[optB88-vdW] As2Ca2Sr [P-3m1, #164] (remark: without LO-TO splitting): highest zone-center phonon = 214 cm⁻¹
[PBEsol] NiPtW [I4mm, #107] (remark: without LO-TO splitting): highest zone-center phonon = 261 cm⁻¹
[LDA] NiAs-type NbS [P63/mmc], +1.5% biaxial strain in the (10-10) plane (remark: without LO-TO splitting): highest zone-center phonon = 389 cm⁻¹
[r²SCAN] NZnZr2 [R-3m, #166] (remark: without LO-TO splitting): highest zone-center phonon = 503 cm⁻¹
[PET-MAD-S 1.6 (machine-learned potential)] stannite copper cadmium tin sulfide [I-42m, #121], +3.6% uniaxial strain along [100] (remark: without LO-TO splitting): highest zone-center phonon = 327 cm⁻¹
[SevenNet-l3i5 (machine-learned potential)] Cs2S4SrZn2 [C2/m, #12] (remark: without LO-TO splitting): highest zone-center phonon = 300 cm⁻¹
[LDA] CaMg2Sb2 [P-3m1, #164] (remark: without LO-TO splitting): highest zone-center phonon = 249 cm⁻¹
[PET-OMAD-S (machine-learned potential)] rock-salt BaSe [Fm-3m] (remark: without LO-TO splitting): highest zone-center phonon = 106 cm⁻¹; vs expt.: highest zone-centre phonon = 100 cm⁻¹ (infrared reflection TO mode)